Simulation summary

compound  symmetry  functional  result  lab value
orthorhombic Ba-Ni-In compound BaNi2In  Pmma  r²SCAN  formation enthalpy -0.15 eV/atom  -
trigonal Sr3Fe3NbSi2O14  P321  HSE  calculated energy band gap 4.07 eV  -
tetragonal Sc-Zr-Cu compound ScZr2Cu  I4/mmm  r²SCAN  ħω_p (intraband, unscreened) 3.11 eV; minimum unscreened plasma energy over polarizations 2.80 eV; energy of the lowest-lying plasmon 14.64 eV; Q_LSP (−ε′/ε″) at 633 nm 0.35; total solar absorptance of an opaque surface 37 %; light transmittance τv of a 10 nm layer 26 %  -
Heusler Co2TiSn  Fm-3m  r²SCAN  formation enthalpy -0.37 eV/atom  formation enthalpy = -154 kJ/mol (powder, 298 K, high-temperature direct synthesis calorimetry)
MnIr4  I4/m  r²SCAN  avg. Bader vol. (Mn) 9.1 Å^3; avg. Bader vol. (Ir) 15.3 Å^3  -
rhombohedral CuAsO3  R-3  r²SCAN  volume-normalised absorption cross-section of a small spherical particle in water over 400–700 nm 13 μm²/μm³; volume-normalised absorption cross-section of a small spherical particle in water over 700–1350 nm 4.9 μm²/μm³  -
triclinic Ba-Au-Al compound BaAu6Al4  P1  r²SCAN  avg. Bader vol. (Ba) 25.2 Å^3; avg. Bader vol. (Au) 27.7 Å^3; avg. Bader vol. (Al) 8.4 Å^3  -
Hf2CoSb  P21/m  r²SCAN  elastic stiffness C46 13.6 GPa  -
tetragonal yttrium ruthenium rhodium silicide (Y2Ru3RhSi4)  P-4m2  r²SCAN  elastic stiffness C11 289 GPa; elastic stiffness C12 123 GPa; elastic stiffness C13 97.1 GPa; elastic stiffness C33 248 GPa; elastic stiffness C44 85.6 GPa; elastic stiffness C66 131 GPa  -
V2Ni9Sn  P4/mmm  r²SCAN  modulus of rigidity (G) 93.3 GPa; Young's modulus (Y) 244 GPa; Poisson ratio 0.31; calculated density 9.04 g/cm3; bulk modulus of elasticity 213 GPa; universal anisotropy 0.46  -
TaW  Fd-3m  r²SCAN  R(450 nm) 52 %; R(550 nm) 54 %; R(633 nm) 56 %; R(650 nm) 56 %  -
trigonal Ti-Pd-Zn-In compound TiPd2Zn2In  P-3m1  r²SCAN  resistivity–mean free path product along the worst axis 18.5 ×10⁻¹⁶ Ω m²  -
monoclinic EuLu2Po4  P2/m  r2SCAN+rVV10  plasma frequency ωp 0.32 eV; root mean square (RMS) electron velocity on the Fermi surface 1.99 ×10⁵ m/s; smallest intraband plasma frequency 0.14 eV; ωp,max 0.39 eV; ρλ product along the best axis 910 ×10⁻¹⁶ Ω m²; transport spin polarization 100 %  -
hexagonal lanthanum nickel arsenide (LaNi6As4)  P-6m2  r²SCAN  real part of the dielectric function at 633 nm 2.6; absorptive part ε2 of the complex permittivity for 633 nm light 16  -
rhombohedral barium strontium zinc fluoride (Ba2SrZn3F12)  R-3m  r2SCAN shifted to the HSE06 gap  lowest photon energy with direct absorption coefficient α_dir ≥ 1 μm⁻¹ 8.26 eV; calculated absorption onset relative to the band gap 1.26 eV; lowest photon energy with direct absorption coefficient α_dir ≥ 10 μm⁻¹ 8.82 eV; absorption coefficient at 589 nm from direct transitions 0.00 per μm; ideal PCE at 0.5 μm absorber thickness (direct transitions only) 0.0 %  -
orthorhombic palladium silver germanide (Pd8AgGe2)  Immm  r²SCAN  zz component of the Ag electric-field-gradient tensor in its principal axis system -1.05 ×10²¹ V/m²; η of the EFG at Ag 0.98; zz component of the Ge electric-field-gradient tensor in its principal axis system 3.32 ×10²¹ V/m²; η of the EFG at Ge 0.61; modulus of the germanium nuclear quadrupole coupling e²Qq/h 15.8 MHz; highest pure quadrupole resonance frequency of germanium 2.54 MHz  -